First-principles data

Task: estimate the PBEsol+DMFT result for YMn2Ga2 (space group I4/mmm) (remark: not the ground state).
Answer: largest long-lived d-shell local moment in the paramagnetic state 2.764 μB and maximum short-time (τ = 0) d-shell moment 3.151 μB

Task: estimate the TPSSh result for In3Ga3P2As4 (space group P3m1).
Answer: calculated direct gap Eg,dir 0.723 eV

When unstrained Se (P3221) is measured, the smallest direct gap is 1.95 eV (at an unstated temperature).
Q: What does evGW0@r²SCAN give for selenium (space group C222_1) (+1% strain applied along the [100] axis)?
A: The calculated direct gap Eg,dir is 2.275 eV.

Task: estimate the r²SCAN+D4 result for ordered Sb2S0.5Se2.5 (space group C2/m).
Answer: electronic density of states near the Fermi level (within about 0.2 eV) 0.102 states/eV per atom

Q: What does GW (G0W0@HSE06) give for Fe3AlInSi3 (space group P-1) (biaxially strained by -2% in the (001) plane) (remark: doubtful)?
A: The calculated direct gap Eg,dir is 1.196 eV.

Q: What does PET-OMat-S (machine-learned potential) give for Sc5PdGa4 (space group P4/mmm)?
A: The GH is 32.95 GPa, the Young's modulus E in the Hill approximation is 87.16 GPa, the elastic constant C11 is 101.7 GPa, the elastic constant C12 is 76.64 GPa, the elastic constant C13 is 72.44 GPa and the elastic constant C33 is 92.71 GPa.

Q: What does PBEsol give for Ti3C2O (space group C2/m)?
A: The electronic density of states near the Fermi level (within about 0.4 eV) is 0.339 states/eV per atom, the GH is 174.5 GPa, the Young's modulus E in the Hill approximation is 425.7 GPa, the νH is 0.220, the polycrystalline longitudinal sound velocity is 9.678 km/s and the transverse sound velocity vt of the polycrystalline aggregate is 5.799 km/s.

Task: estimate the BEEF-vdW result for MnIrO4 (space group P2_1) (remark: doubtful: it includes the strain energy of another functional's geometry).
Answer: heat of formation -1.07 eV/atom

Task: estimate the revTPSS result for Ti3NbAl8 (space group Cm).
Answer: electronic density of states near the Fermi level (within about 0.4 eV) 0.443 states/eV per atom

Q: What does LDA give for niobium gallium carbide (space group R-3m)?
A: The electronic density of states near the Fermi level (within about 0.2 eV) is 0.448 states/eV per atom and the ⟨vF⟩ is 4.766 10⁵ m/s.

Task: estimate the SG4 result for HgPbZn2Te4 (space group C2/m).
Answer: heat of formation -0.17 eV/atom

Task: estimate the LDA result for Li2PdBr6 (space group R-3).
Answer: elastic constant C33 27.96 GPa, elastic constant C44 9.22 GPa and νH 0.285

Q: What does r2SCAN give for Gd6As2P3Te (space group C2/m)?
A: The cell volume per atom is 25.3 Å³ per atom.

Task: estimate the OFR2 result for TlAgCdS2 (space group P2/c).
Answer: calculated Eg 1.36 eV

Task: estimate the MS-B86bl result for Ta5VAu2 (space group P-4m2) (remark: doubtful: it includes the strain energy of another functional's geometry).
Answer: heat of formation -0.13 eV/atom

Task: estimate the PET-MAD-S 1.6 (machine-learned potential) result for ordered In0.5Ga0.5As (space group Cmmm).
Answer: cell volume per atom 20.8 Å³ per atom